When CuTeSeCl (P21/c) is calculated with HSE06, the calculated electronic band gap is 1.77 eV.
When NaYS2 (R-3m) is calculated with DD-r2SCANH with spin-orbit coupling, the calculated electronic band gap is 3.95 eV. Experimentally, NaYS2 (R-3m) has a band gap of 4.01 eV (doped, band edge in photoluminescence excitation).
When SrCuTeF (#129) is calculated with HSE06, the calculated electronic band gap is 2.54 eV.
We ran r²SCAN on RhZnH (#123) and found that its calculated electronic band gap is 0.00 eV.
We ran HSE06 on AgBe2InTe4 (I-4, no. 82) and found that its calculated electronic band gap is 1.62 eV.
We ran r²SCAN on BaB$_{2}$C$_{5}$ (#5) and found that its calculated electronic band gap is 0.14 eV.
We ran HSE06 on NaInSiO$_{4}$ (#62) and found that its calculated electronic band gap is 4.81 eV.
We ran r2SCAN+rVV10 on Y$_{3}$Rh$_{7}$Si$_{2}$ (#166) and found that its calculated electronic band gap is 0.00 eV.
When RbPb$_{2}$F$_{5}$ (#71) is calculated with HSE06, the calculated electronic band gap is 5.13 eV.
We ran HSE06 on K$_{4}$Pt$_{3}$ (#166) and found that its calculated electronic band gap is 0.99 eV.
When rock-salt strontium telluride (#225) is calculated with an optimally tuned hybrid with spin-orbit coupling, the calculated electronic band gap is 2.84 eV. When it is measured, the smallest direct gap is 3.6 eV (optical spectroscopy).
When lithium hydroxide (#129) is calculated with HSE06, the calculated electronic band gap is 6.15 eV.
When KBi (#14) is calculated with HSE06, the calculated electronic band gap is 0.83 eV.
We ran r2SCAN+rVV10 on Na$_{5}$PS$_{4}$Br$_{2}$ (#38) and found that its calculated electronic band gap is 3.06 eV.
We ran HSE06 on SbOF$_{3}$ (#2) and found that its calculated electronic band gap is 4.42 eV.
When chromium antimonate (#65) is calculated with r2SCAN+U, the calculated electronic band gap is 1.63 eV.